According to PET-OMAD-S (machine-learned potential), TiTaSi2 (space group P-6m2) (-3.6% biaxial strain in the (010) plane) has an atomic volume of 15.2 Å^3/atom.

According to PET-MAD-S 1.6 (machine-learned potential), β-Li2TiO3 (space group C2/c) (+1% biaxial strain in the (100) plane) has a strain energy per atom of 1.111 meV/atom and an average in-plane stress (tensile positive) of 1.952 GPa.

According to PBE+D3(BJ), TaMoS4 (space group #187) (P = 1.5 GPa) has an atomic volume of 17.6 Å^3/atom.

At the PBEsol level, NiAs-type SnCu (ε_[0001] = +1%, uniaxial) shows an atomic volume of 18.4 Å^3/atom. As measured, unstrained SnCu (P63/mmc) has a volume of 19.33 Å³/atom (diffraction).

According to PBEsol, SiGe (space group #156) (P = 1 GPa) has a reciprocal of the direction-averaged inverse hole effective mass of 0.149 m_e.

At the PBE level, RbTl2Bi (space group #225) (+0.8% biaxial strain parallel to (001)) shows a theoretical density of 8.149 g/cm^3, a nearest-neighbor distance averaged over all atoms of 3.597 angstrom, a distance from bismuth to the closest atom in its first coordination shell of 3.597 angstrom, a maximum first-shell bond length around bismuth of 3.597 angstrom and a strain along the (001) plane normal of -1.059 %.

According to GW (G0W0@PBE), AlN (+0.75% biaxial strain parallel to (0001)) has a calculated lowest direct bandgap of 5.684 eV. In the lab, unstrained AlN (hexagonal, P63mc) shows a band gap of 6.28 eV (0 K).

At the PET-OMat-S (machine-learned potential) level, WMnB8 (space group #10) shows a GH of 204.5 GPa and a Young's modulus E in the Hill approximation of 477.0 GPa.

At the PBE0@PBE level, In2GaAlN4 (space group #156) shows a calculated band-gap energy of 2.10 eV.

According to B3LYP, BiSbSe2Te (space group #160) (+1.2% biaxial strain parallel to (0001)) has a calculated band-gap energy of 0.97 eV. Experimentally, unstrained BiSbSe2Te (tetradymite solid solution, R-3m) has a band gap of 0.3 eV (77 K, scanning tunneling spectroscopy).

At the PBEsol level, BaMoP2O8 (space group C2/m) (remark: doubtful) shows a density of states N(E) averaged over approximately EF ± 0.4 eV of 0.244 states/eV per atom and a DOS spin polarization near EF of 99.21 %.

According to PBEsol, Cd3Se2Te (space group #139) has a formation energy per atom of -0.38 eV/atom.

At the LAK level, Sm2ZnVO6 (space group P4/mmm) (remark: doubtful) shows a density of states N(E) averaged over approximately EF ± 0.2 eV of 0.591 states/eV per atom.

According to PBEsol, InGaPAs (space group #160) (ε_[0001] = +1.5%, uniaxial) (remark: without LO-TO splitting) has a highest optical phonon frequency at Γ of 309 cm^-1.

At the PBEsol level, Sn5Si3 (space group Cm) (+2.25% shear strain between [010] and [001]) shows a strain energy per atom of 1.387 meV/atom and a shear stress of 0.707 GPa.

According to SevenNet-0 (machine-learned potential), LaScTa2O8 (space group #8) has an incompressibility of 88 GPa.